[PBEsol] AgCu2Al (No. 225): bulk modulus B0 = 138 GPa
[MACE-MPA-0 (machine-learned potential)] Ti3Nb3C2N4 (No. 156): bulk modulus B0 = 278 GPa
[PBEsol] ordered Al0.5Ga0.5P (No. 123): bulk modulus B0 = 103 GPa
[AM05] hcp cobalt (No. 194): bulk modulus B0 = 245 GPa [expt.: bulk modulus = 191.4 GPa (300 K)]
[SevenNet-l3i5 (machine-learned potential)] WHfCN (No. 123): bulk modulus B0 = 273 GPa
[PBE] Cd2MgSeTe2 (P3m1): bulk modulus B0 = 38 GPa
[PET-OMat-S (machine-learned potential)] Cd3ZnN (No. 221): bulk modulus B0 = 56 GPa
[r2SCAN] cadmium oxide (No. 136): bulk modulus B0 = 91 GPa [expt.: CdO (Fm-3m): bulk modulus = 147 GPa (powder, high-pressure X-ray diffraction)]
[r2SCAN] YPdSb (No. 216), on the lattice of YNiSb: bulk modulus B0 = 157 GPa
[PET-MAD-S 1.6 (machine-learned potential)] ordered Sn0.25Si1.25Ge0.5C (No. 156): bulk modulus B0 = 136 GPa
[WC] Sc2GaN3 (No. 139): bulk modulus B0 = 206 GPa
[MACE-MPA-0+D3(BJ) (machine-learned potential)] ordered In0.5Al1.5O3 (No. 8): bulk modulus B0 = 148 GPa
[PBE] CSi5 (P3m1): bulk modulus B0 = 98 GPa
[PET-OMat-S (machine-learned potential)] Fe5Co3Pd2 (No. 123): bulk modulus B0 = 168 GPa
[PBEsol] C (Fd-3m): bulk modulus B0 = 451 GPa [expt.: bulk modulus = 443 GPa (diamond)]
[SevenNet-l3i5 (machine-learned potential)] aluminum antimonide (No. 216): bulk modulus B0 = 46 GPa [expt.: bulk modulus = 58 GPa (zincblende)]